[MACE-MPA-0 (machine-learned potential)] Sn4ZnTe5 in I4/mmm: atomic volume = 31.2 Å³/atom
[PBEsol] cubic FeIrPd2 in Fm-3m, #225: atomic volume = 14.1 Å³/atom
[PBEsol] tetragonal RuCuAl4 in P4/mmm, #123: atomic volume = 16.4 Å³/atom
[PET-OMAD-S (machine-learned potential)] orthorhombic Sc2PtCdZn2 in Amm2, #38: atomic volume = 17.3 Å³/atom
[PBE] orthorhombic GaSn in Imm2, #44: atomic volume = 23.9 Å³/atom
[PBE] Cs4InNbBr12 in R-3m, +0.8% uniaxial strain along [11-20]: atomic volume = 40.4 Å³/atom
[PBE] orthorhombic TiZrTaV in Pmm2, #25: atomic volume = 17.8 Å³/atom
[r2SCAN] AlCdInO4 in R3m: atomic volume = 12.2 Å³/atom
[r2SCAN] monoclinic ordered PbGe0.25Sn0.75 in P2, #3: atomic volume = 36.8 Å³/atom
[CHGNet 0.3.0 (machine-learned potential)] BaFe2S3 in Cmcm: atomic volume = 20.9 Å³/atom [measured: volume = 21.70 Å³/atom (diffraction)]
[PBE] monoclinic Ti3Al4 in C2/m, #12: atomic volume = 16.4 Å³/atom
[PBE] orthorhombic InAl2N3 in Cmc2_1, #36, (001) in-plane biaxial strain of +1%: atomic volume = 12.3 Å³/atom
[PBE] WMo in Ama2, +3.6% biaxial strain in the (010) plane: atomic volume = 16.8 Å³/atom
[r2SCAN] orthorhombic InAl2P3 in Pmm2, #25, +1% axial strain in the [010] direction: atomic volume = 22.2 Å³/atom
[RPBE] trigonal Pd3AuInSn in P3m1, #156: atomic volume = 18.1 Å³/atom
[PBE] NaCl-type ScAs: atomic volume = 20.7 Å³/atom [measured: volume = 20.39 Å³/atom (diffraction)]